* CdSe (space group Fm-3m): r2SCAN formation energy -0.6 eV per atom; vs expt.: CdSe (P63mc): formation enthalpy -144.8 kJ/mol, or -0.7504 eV/atom
* TiRh3 (space group Pm-3m, no. 221): PET-OMAD-S (machine-learned potential) formation energy -0.6 eV per atom
* LaZn5 (space group P6/mmm): PBEsol formation energy -0.3 eV per atom; vs expt.: formation enthalpy -0.325 eV per atom (give or take 0.039, at 298 K, by solution calorimetry in tin)
* W2CSi (space group P-6m2, no. 187): PBE formation energy 0.0 eV per atom
* Hf2CN (space group R3m): BLYP formation energy -1.1 eV per atom
* WTiN (space group Pmn21): PET-OMat-S (machine-learned potential) formation energy -0.9 eV per atom
* TiTaVC2 (space group R3m, no. 160): r2SCAN formation energy -0.7 eV per atom
* In2BPSb2 (space group I-4m2, no. 119): PBEsol formation energy 0.2 eV per atom